Simulation summary

With HSE06 hybrid DFT, we obtain for rhombohedral ordered Ga0.2Al0.8P0.2Sb0.8 (R3m, rhombohedral) (biaxially strained by +3% in the (0001) plane, cell otherwise fixed) a theoretical smallest direct gap of 0.624 eV. With LAK, we obtain for hexagonal ordered Ag2PdGa0.5Al0.5 (P-6m2, hexagonal) a density of states within about 0.2 eV of the Fermi level of 0.365 states/eV per atom. Calculations on tetragonal ordered CuGa0.5Al0.5O2 (I-4, tetragonal) with r2SCAN meta-GGA yield a theoretical band gap of 0.00 eV. Experiment gives CuGa0.5Al0.5O2 (alloy, R-3m) a band gap of 2.84 eV (optical absorption). With AM05, we obtain for hexagonal InNi2Au3 (P-6m2, hexagonal) a volume of 15.4 Å³/atom.